Calculated properties

Formula, Symmetry, System, Functional, Remark, Result, experiment
B7P2Bi3Sb2, "R3m, no. 160", at 5 GPa, HSE06, -, calculated band gap 0.7 eV, -
lithium thioindate, "I4/mcm, no. 140", -, PET-OMAD-S (machine-learned potential), -, formation energy -0.8 eV/atom, -
InS, Pnnm, -0.5% biaxial strain in the (100) plane, PET-OMat-S (machine-learned potential), -, "energy relative to the unstrained cell 0.174 meV/atom; mean in-plane stress, positive in tension -0.215 GPa", -
titanium platinum sulfide TiPt3S8, "P-3m1, no. 164", -, HSE06+D3(BJ), -, volume 18 Å³/atom, -
Sr4PBiO, "I4mm, no. 107", -, optPBE-vdW, -, formation energy -1.7 eV/atom, -
yttrium scandium indium nitride Y2ScInN4, "P4/mmm, no. 123", -, LDA, without LO-TO splitting, highest zone-center phonon frequency 503 cm-1, -
AgGaSTe, "I2_12_12_1, no. 24", -, r2SCAN+D3(BJ)-ATM, doubtful, hole mass (harmonic mean over directions) 0.559 m_e, -
Ir-Ga compound IrGa, "P6_3/mmc, no. 194", -, HSE06, doubtful: it includes the strain energy of another functional's geometry, formation energy -0.3 eV/atom, "IrGa (Pm-3m): formation enthalpy = -86.6 kJ/mol (give or take 0.019, by direct synthesis calorimetry)"
beryllium zinc lead telluride BeZn2PbTe4, "P-42m, no. 111", -, PET-OMat-S (machine-learned potential), without LO-TO splitting, highest zone-center phonon frequency 363 cm-1, -
Cs2Ga2Br5Cl, "P1, no. 1", -, PBEsol, doubtful, lattice constant a 6.470 Å; mean distance from Cl to its nearest neighbour 2.244 Å, -
lead scandium niobate, "P4/mmm, no. 123", -, PBEsol, -, lowest optical phonon at the zone centre (negative if imaginary) -194.4 cm⁻¹, -
epsilon-dititanium nitride, "P4_2/mnm, no. 136", +1.5% uniaxial strain along [110], BLYP, -, density of states within about 0.2 eV of the Fermi level 0.508 states/eV per atom, -
MgV2O6, C2/m, +1.6% biaxial strain in the (001) plane, PBEsol, -, long-wavelength refractive index (mean over directions) 2.013, -
CdB2GeO6, "R-3, no. 148", -, r²SCAN, -, lowest optical phonon at the zone centre (negative if imaginary) 142.2 cm⁻¹; mean electronic relative permittivity 3.410; long-wavelength refractive index (mean over directions) 1.847; birefringence (extraordinary less ordinary index) -0.113, -
Pt2Si, P4/nmm, -, HSE06, doubtful: it includes the strain energy of another functional's geometry, formation energy -0.7 eV/atom, "Pt2Si (I4/mmm): formation enthalpy = -190 kJ/mol (298.15 K, calorimetry)"
RhPt2Zn, C2/m, -, WC, -, density of states within about 0.4 eV of the Fermi level 0.746 states/eV per atom, -